Simulation summary

Within LDA, MnIr2 (Cmmm, no. 65) (remark: doubtful) is found to have a volume of 12.8 A^3/atom.
CaOsPtSi2 (I-4m2, no. 119) was studied in MS1, where its volume equals 16.8 A^3/atom.
Within GFN1-xTB (tight binding), ordered In0.25Al0.75P (Amm2, no. 38) (at p = 1.5 GPa) is found to have a volume of 22.3 A^3/atom.
AgCuIn2Se4 (I-4, no. 82) was studied in PET-OMAD-S (machine-learned potential), where its volume equals 25.6 A^3/atom.
Experimentally, PtAs2 (Pa-3) has a volume of 17.70 Å³/atom (diffraction). Within PET-OMAD-S (machine-learned potential), pyrite-type PtAs2 is found to have a volume of 17.9 A^3/atom.
BaCaLaNbO6 (I-4, no. 82) was studied in MACE-MPA-0+D3(BJ) (machine-learned potential), where its volume equals 15.3 A^3/atom.
Sn2AsS (R-3m, no. 166) was studied in PBEsol, where its volume equals 23.3 A^3/atom.
Within PBEsol, TiMoRu3Co3 (P-4m2) is found to have a volume of 12.5 A^3/atom.
Pb2HgSnS4 (Pmm2, no. 25) was studied in r²SCAN, where its volume equals 24.7 A^3/atom.
NaAgLiSb (P63mc) was studied in AM05, where its volume equals 21.6 A^3/atom.
When CuGaO2 (R-3m) is measured, the volume is 11.32 Å³/atom (diffraction). 2H-CuGaO2 was studied in PET-OMAD-S (machine-learned potential), where its volume equals 10.9 A^3/atom.
Within PET-MAD-S 1.6 (machine-learned potential), AlSiCN (P3m1, no. 156) (at p = 8 GPa) is found to have a volume of 10.0 A^3/atom.
Within MS1, ordered Mg0.75Zn0.25O (Cmmm, no. 65) ((001) biaxial strain, ε = +2.4%) is found to have a volume of 9.8 A^3/atom.
CsAuF6 (R-3m) (+0.5% biaxial strain in the (0001) plane) was studied in PBE0-1/3+SOC, where its volume equals 19.8 A^3/atom.
BaTa2F6 (P-31m, no. 162) was studied in SevenNet-l3i5 (machine-learned potential), where its volume equals 16.2 A^3/atom.
Within HSE06, In5NAs3Sb (R3m, no. 160) is found to have a volume of 26.9 A^3/atom.